DFT results

At the DFT-r2SCAN level, a hexagonal MnIr3(11-20) slab in P-6m2 (5.4 Å film) (remark: doubtful: it includes the strain energy of another functional's geometry) shows a surface formation energy of 2.58 J/m^2.

According to DFT (LDA), the (100) surface of Ti2Te3 in C2/m (12.0 Å film) (remark: doubtful: it includes the strain energy of another functional's geometry) has a surface formation energy of 0.30 J/m^2.

At the DFT-PBEsol level, a neutral Si interstitial in Sr2Pt4Al3Si in C222 (30-atom cell) shows a maximum atomic displacement in the host lattice of 0.532 Å.

According to DFT-PBEsol, Rb2CdZn2O4 in C2/m has a ΔEf of -1.30 eV per atom.

According to DFT-HSE06, ZrCo3Ni3Ge6 in P31m has a density of states within about 0.4 eV of the Fermi energy of 0.327 states/eV per atom.

At the r2SCAN+rVV10 level, substitutional Ga on the Zn site (site 3 of 4) in orthorhombic MgZn2O3 in Amm2 (1 in 8) shows a lattice parameter a of 4.338 Å, a length of lattice vector b of 3.458 Å, a c-axis length of 17.97 Å, an average bond length at the dopant site (5 nearest neighbors) of 1.973 Å and a relative change in volume per atom of 1.175 %.

According to rev-vdW-DF2, a tetragonal Hf3Si2(101) slab in P4/mbm (4.8 Å film) has an electron work function of 3.98 eV.

At the DFT-HSE06 level, an orthorhombic CdSe(100) slab in Pmmn (6.5 Å film) shows a surface formation energy of 0.30 J/m^2.

At the SevenNet-0 (machine-learned potential) level, tetragonal CeIr2Sn2 in P4/nmm shows an average volume per atom of 21.8 Å^3/atom. As measured, it has a volume of 20.33 Å³/atom (diffraction).

At the MACE-MPA-0 (machine-learned potential) level, monoclinic Zr3W3C5 in Cm shows a G_Hill of 138.4 GPa, an E_VRH of 349.6 GPa and a ν_VRH of 0.263.

According to r2SCAN+D3(BJ), a neutral In-site vacancy in trigonal Y3IrPdAgIn3 in P3 (27-atom cell, from the pure elements) has a ΔEf of 1.40 eV.

At the DFT-r2SCAN level, a 2D sheet of rhombohedral CrCl3 (2 layers) shows a mh* (harmonic average over directions) of 2.588 m_e and a largest local spin magnetic moment μ_spin of 2.957 μ_B.

At the rVV10 level, a sheet of Sn2O3 in C2/m (2 layers) shows a cleaving energy of 0.50 J/m^2.

At the DFT-PBEsol level, triclinic Ti3Te in P1 (remark: doubtful: it relaxed to a cell whose proportions differ from the given one's by over 8%) shows a density of states within about 0.4 eV of the Fermi energy of 0.907 states/eV per atom.

At the DFT-PBEsol level, the (101) surface of Pd5Cu4 in I4/mmm (10.1 Å film) shows an electron work function of 4.97 eV.

According to DFT-r2SCAN, the (11-20) surface of VPdS2 in P-6m2 (6.1 Å film) has a surface formation energy of 1.10 J/m^2.

At the DFT-PBEsol level, a trigonal CsNa2Bi(10-10) slab in P-3m1 (9.7 Å film) shows an electron work function of 1.93 eV.

According to r2SCAN+D3(BJ)-ATM, Sr substituting for Ba in BaZrAs2O8 in C2/m (1 in 4) (remark: doubtful: it includes the strain energy of another functional's geometry) has a substitutional energy of 0.28 eV.

At the DFT-r2SCAN level, a (110) film of YSc2Ni3 (about 9 Å thick) shows a density of states within about 0.2 eV of the Fermi energy of 0.623 states/eV per atom.

At the DFT-r2SCAN level, an orthorhombic ordered Hg0.25Zn0.75S0.25Te0.75(010) slab in Amm2 (21.2 Å film) shows a theoretical energy gap of 0.53 eV.

At the DFT-r2SCAN level, cubic NbV2Al in Fm-3m shows a largest local spin magnetic moment μ_spin of 2.066 μ_B.

According to vdW-DF-cx, orthorhombic Ca2Au3Zn4Al in C222 has a density of states within about 0.4 eV of the Fermi energy of 0.410 states/eV per atom.

According to r2SCAN+rVV10, a monoclinic Zr2CoSi2(010) slab in C2/m (7.7 Å film) has an electron work function of 4.27 eV.

According to DFT-r2SCAN, orthorhombic Ni5In3Sn2 in Cmcm has a lattice parameter a of 4.191 Å, a length of lattice vector b of 12.71 Å, a c-axis length of 11.96 Å, a density ρ of 9.125 g/cc, a mean nearest-neighbour (NN) spacing of 2.594 Å and a smallest interatomic separation of 2.576 Å.